First-principles data

1. Co₃Te₄ [Fd3̄m, no. 227]: DFT-r2SCAN net magnetic moment μ 0.00 Bohr magnetons per atom
2. parkerite-type Ni₃Bi₂S₂: DFT-r2SCAN bulk elastic modulus 67 GPa
3. CdSnBr₆ [R3̄, no. 148]: DFT-r2SCAN bulk elastic modulus 24 GPa
4. LaPd₅(213̄1) surface [P6/mmm, no. 191]: DFT-r2SCAN surface energy γ 1.47 J/m²
5. Mg₄Ru₂O₉ [P3̄c1, no. 165]: DFT-r2SCAN bulk elastic modulus 163 GPa
6. MgCo₂MnO₄ [Pm, no. 6]: r²SCAN+U crystal density 4.42 g cm⁻³
7. CBi₂ [P2/m, no. 10]: HSE06+D3 calculated band gap Eg 0.00 eV
8. Ag₂ZnSnS₃ [Pm, no. 6]: r²SCAN+rVV10 formation enthalpy -0.45 eV atom⁻¹
9. strontium peroxide [P6̄m2, no. 187]: DFT-r2SCAN net magnetic moment μ 0.00 Bohr magnetons per atom
10. Ho₂CrO₂S₄ [P3̄m1, no. 164]: r²SCAN+rVV10 volume 18.5 Å³/atom
11. Zn₃GaN₃ [Cm, no. 8]: DFT-r2SCAN crystal density 6.21 g cm⁻³, cohesive energy 3.18 eV atom⁻¹
12. γ-indium(III) selenide: HSE06+D3 formation enthalpy -0.62 eV atom⁻¹ [measured: In2Se3 (α): formation enthalpy -344 kJ/mol (298.15 K, combustion calorimetry)]
13. RuWO₄ [Cmm2, no. 35]: r²SCAN+rVV10 calculated minimum direct band gap 0.50 eV
14. Hf2Se5 [P21/m]: r²SCAN+rVV10 crystal density 7.29 g cm⁻³, E_compound − E_competing phases 3 meV/atom, cohesive energy 5.17 eV atom⁻¹
15. Cu₂TaO₃ [P2/c, no. 13]: DFT-r2SCAN volume 13.1 Å³/atom
16. RuSiO₄ [P4̄2₁m, no. 113]: DFT-r2SCAN calculated minimum direct band gap 0.84 eV
17. Al7C [R-3m]: DFT-r2SCAN volume 14.9 Å³/atom
18. Zr₅W₉B₉ [Cmcm, no. 63], without spin polarization: DFT-r2SCAN volume 12.7 Å³/atom
19. PbSb2O6-type manganese antimonate: DFT-r2SCAN volume 12.2 Å³/atom [measured: volume 12.16 Å³/atom (298 K, diffraction)]
20. V₁₁Fe₆B₂ [Cmmm, no. 65]: DFT-r2SCAN (remark: the magnetic order is undecided) maximum atomic magnetic moment μ_max 2.58 μB, saturation magnetization 0.00 T, absolute spin polarisation at the Fermi level 0.00 %
21. Lu₂NiO₄ [P1̄, no. 2]: r²SCAN+U volume 12.6 Å³/atom
22. reidite (ZrSiO4) [I41/a], (001) surface: DFT-r2SCAN surface energy γ 1.15 J/m²
23. CuInXeBr₄ [C2/c, no. 15]: r²SCAN+rVV10 crystal density 4.55 g cm⁻³, E_compound − E_competing phases 41 meV/atom, cohesive energy 2.48 eV atom⁻¹
24. Rb₃LaF₆ [P2₁/c, no. 14]: PBE0 net magnetic moment μ 0.00 Bohr magnetons per atom